First-principles data

VSSe, sheet, on the lattice of MoSSe by PBE -> net magnetization 0.30 Bohr magnetons per atom
AlInSc$_2$O$_6$ [P$\bar{6}$m2] by MACE-MPA-0 (machine-learned potential) -> elastic modulus C$_{44}$ 82.87 GPa, VRH Poisson's ratio 0.329, longitudinal sound velocity v$_l$ (polycrystalline) 7.418 km s⁻¹, shear sound speed (polycrystalline) 3.749 km s⁻¹, Debye temperature (elastic) 545.6 K
B3 MgSe by PBEsol+D3(BJ) (remark: without LO-TO splitting) -> highest Γ-point phonon frequency 288 cm-1
Cu$_5$AgNiPt [Pmm2] by PW91 (remark: doubtful: it includes the strain energy of another functional's geometry) -> ΔE$_f$ 0.02 eV atom⁻¹
δ-CsPbI3 [Pnma] by PBE0@PBE -> calculated band-gap energy 3.84 eV
FeKSe$_2$ [C2/c] by r2SCAN -> calculated band-gap energy 0.94 eV
In$_2$ZnCoLi$_4$ [R3m], (10$\bar{1}$0) in-plane biaxial strain of +0.8% by PBEsol -> volume per atom 15.4 A^3/atom
KNiPS4 [P42/mnm], +3% biaxial strain in the (001) plane, other dimensions held by r2SCAN -> E$_{strained}$ − E$_{unstrained}$ 9.676 meV atom⁻¹, average of the two in-plane principal stresses (tension taken as positive) 1.989 GPa
SnI$_2$, atomically thin sheet by PBE -> E$_{vac}$ − E$_{VBM}$ 5.77 eV
C15 Al$_2$Ca by vdW-DF-cx -> volume per atom 21.1 A^3/atom; vs experimental value: volume 21.49 Å³/atom (diffraction)
Pd6GeSi2 [P-62m] by PBEsol -> cell parameter a 6.540 Å, cell parameter along the c axis 3.451 Å, density 9.966 g cm⁻³, average nearest-neighbor distance 2.466 Å
GaCoFe$_2$ [Fm$\bar{3}$m] by PBEsol -> electronic density of states near the Fermi level (within about 0.2 eV) 1.157 states/eV per atom, Fermi velocity averaged over the Fermi surface 2.535 10⁵ m/s, spin polarization around the Fermi energy -56.60 %, largest on-site spin moment 2.004 μB
TiZrHfN$_3$ [P3m1], (0001) in-plane biaxial strain of +1.2% by r2SCAN -> cell parameter a 3.196 Å, cell parameter along the c axis 7.620 Å, density 8.861 g cm⁻³, average nearest-neighbor distance 2.214 Å, distance from nitrogen to the closest atom in its first coordination shell 2.167 Å, d$_{max}$ from N to its first coordination shell 2.321 Å
ZnZrSi [P$\bar{6}$2m] by MACE-MPA-0 (machine-learned potential) -> ΔE$_f$ -0.52 eV atom⁻¹
WMoSe4 [P-6m2] by r2SCAN+rVV10 -> ΔE$_f$ -0.69 eV atom⁻¹
wurtzite InSb by MACE-MPA-0 (machine-learned potential) (remark: without LO-TO splitting) -> highest Γ-point phonon frequency 173 cm-1; vs experimental value: InSb (zincblende, F-43m): highest zone-centre phonon 179.6 cm⁻¹ (300 K, polarized micro-Raman)
AlIrCoTi [Pmmm], (010) in-plane biaxial strain of -2% by PBE -> d$_{max}$ from Al to its first coordination shell 2.866 Å, lattice strain perpendicular to the (010) planes 1.879 %
AlInSb$_2$ [P3m1], (0001) plane strained biaxially by -1.5%, remaining dimensions unchanged by WC (remark: doubtful) -> conduction-band effective mass 0.15 m_0
AlB3N4 [R3m] by GFN1-xTB (tight binding) -> volume per atom 7.2 A^3/atom
alpha-GeTe [R3m] by PBE0 -> calculated direct band gap 1.297 eV
Cu$_3$Co$_3$FeNb [P$\bar{4}$m2] by MACE-MPA-0 (machine-learned potential) -> arithmetic mean of the Voigt and Reuss shear moduli 67.95 GPa, modulus of elasticity (Hill average) 180.5 GPa, elastic modulus C$_{11}$ 224.4 GPa, elastic modulus C$_{12}$ 159.2 GPa, elastic modulus C$_{13}$ 144.9 GPa, elastic modulus C$_{33}$ 228.7 GPa
WS$_3$ [Pm$\bar{3}$m] by PET-OMat-S (machine-learned potential) -> structural energy difference relative to the P6/mmm form 43.75 meV atom⁻¹
SnIn$_2$Ag$_4$Sb [Pmm2] by PBE+D3 -> K$_0$ 65 GPa
TaWMo6 [Pm] by TPSS -> electronic density of states near the Fermi level (within about 0.2 eV) 0.541 states/eV per atom